DD-r2SCANH with spin-orbit coupling run on Ba1 Lu2 Te4 in Pnma, #62 finished: excess of the least direct gap over the band gap by DD-r2SCANH = 0.00 eV
r2SCAN meta-GGA run on B1 Sb3 Ti5 in P63/mcm, #193 finished: spin polarisation of the current, negative for the minority spin = 0.00 %, lowest plasma frequency of any direction = 2.09 eV, highest plasma frequency of any direction = 2.32 eV, resistivity times mean free path = 31.9 10⁻¹⁶ Ω m², resistivity times mean free path, along the best axis = 27.7 10⁻¹⁶ Ω m², resistivity times mean free path, along the worst axis = 34.5 10⁻¹⁶ Ω m²
PBEsol with the coupling to phonons run on Mg1 S3 Sc2 in P-3m1, #164 finished: Sommerfeld coefficient γ = 8.76 mJ/(mol K²)
HSE06 hybrid DFT run on Ag1 Sb1 Te1 in Pnma, #62 finished: energy of formation = -0.11 eV/atom
r2SCAN meta-GGA run on O4 Sb1 Ta1 in Pnna, #52 finished: density = 7.42 g/cm³, energy above competing phases = -34 meV/atom, cohesive energy = 6.07 eV/atom; vs experiment: O4 Sb1 Ta1 (stibiotantalite, Pna21): density 7.53 g/cm³ (calculated from X-ray cell)
r2SCAN's bands fitted to HSE06's (with spin-orbit coupling) run on Ga2 Mg1 N4 Sn1 in Pc, #7, temperature: 900, bands: hse06, carriers: electrons, doping: 19 finished: band gap of the bands used, in HSE06 with spin-orbit coupling = 2.59 eV
r2SCAN+rVV10 run on NaCl-type yttrium monotelluride finished: volume = 29.0 Å³/atom; vs experiment: volume 28.30 Å³/atom (diffraction)
Boltzmann equation in r2SCAN run on chalcopyrite AgAlS2 in I-42d finished: share of the lattice thermal conductivity that is tunnelling between modes at 300 K by the Boltzmann equation in r2SCAN = 15.36 %, ratio of the best direction's lattice thermal conductivity to the worst's at 300 K by the Boltzmann equation in r2SCAN = 1.06, lattice thermal conductivity in its worst direction at 300 K by the Boltzmann equation in r2SCAN = 1.08 W/(m K), mean width of the phonons, as a share of their frequency, at 300 K by the Boltzmann equation in r2SCAN = 4.23 %, mean lattice thermal conductivity at 300 K by the Boltzmann equation in r2SCAN = 1.12 W/(m K)
r2SCAN+rVV10 run on 18R-tin diselenide in R-3m, #166 finished: density = 5.82 g/cm³, energy above competing phases = -67 meV/atom, cohesive energy = 3.40 eV/atom; vs experiment: SnSe2 (P-3m1): cohesive energy 3.03 eV per atom (heats of formation); SnSe2 (trigonal, P-3m1): density 6.01 g/cm³
linear response in r2SCAN run on C3 Hf8 N2 in C2/m, #12 finished: electron-phonon coupling λ = 0.35
strained cells' stresses (r2SCAN+U) run on wolframite-type magnesium tungstate in P2/c, #13 finished: longitudinal modulus, as AMSET was given it = 244 GPa
HSE06 hybrid DFT run on Ag1 Te1 Y2 in R-3m, #166 finished: net moment = 0.00 μB/atom
r2SCAN meta-GGA run on Mg1 Ni6 Pr12 in Im-3, #204 (remark: 4f moments left out) finished: net moment = 0.00 μB/atom
r2SCAN meta-GGA run on Ba1 Cl5 Gd1 in C2/c, #15 (remark: the magnetic order is undecided) finished: net moment = 1.00 μB/atom
AMSET without the carriers' screening of phonons (r2SCAN's bands fitted to HSE06's, with spin-orbit coupling) run on Ag1 In1 Te4 Zn2 in I-42m, #121 finished: mobility of holes at 600 K by AMSET = 40 cm²/(V s), peak power factor with holes at 600 K by AMSET = 14.6 μW/(cm K²), Seebeck coefficient with 10¹⁹ holes per cm³ at 600 K by AMSET = 357 μV/K, peak figure of merit with holes at 600 K for an assumed lattice = 0.59, mobility of holes at 600 K by AMSET along the second-best axis = 40 cm²/(V s), rate at which polar phonons scatter holes in the pure crystal at 600 K = 74.8 per ps
r2SCAN+rVV10 run on Hf5ZnSb3 in P63/mcm, (11-20) surface finished: surface energy = 1.77 J/m2
r2SCAN+rVV10 run on V-phase Sc2AlSi2 finished: energy of formation = -0.76 eV/atom
r2SCAN+U run on La2 Mn1 O6 Ti1 in P21/c, #14 finished: net moment = 0.00 μB/atom
r2SCAN meta-GGA run on double perovskite Ba2CaTeO6 finished: density = 6.01 g/cm³, energy above competing phases = -93 meV/atom, cohesive energy = 5.18 eV/atom; vs experiment: density 6.04 g/cm³ (perovskite-type, X-ray density)
r2SCAN meta-GGA run on Zr5Sn3Se in P63/mcm finished: shear modulus = 73 GPa, Young's modulus = 182 GPa
r2SCAN meta-GGA run on Al1 Fe3 Tb2 in P21, #4 finished: volume = 17.6 Å³/atom
DFT (PBEsol) run on Al1 Pd6 V1 (001) surface in P4/mmm, #123 finished: surface energy = 1.88 J/m2
r2SCAN+rVV10 run on Bi1 Cl1 F2 in Cmcm, #63 finished: volume = 17.0 Å³/atom
r2SCAN meta-GGA run on Co2 Nd5 O12 in C2/m, #12 finished: density = 6.49 g/cm³, energy above competing phases = 8 meV/atom, states at Fermi level = 0.26 per eV per atom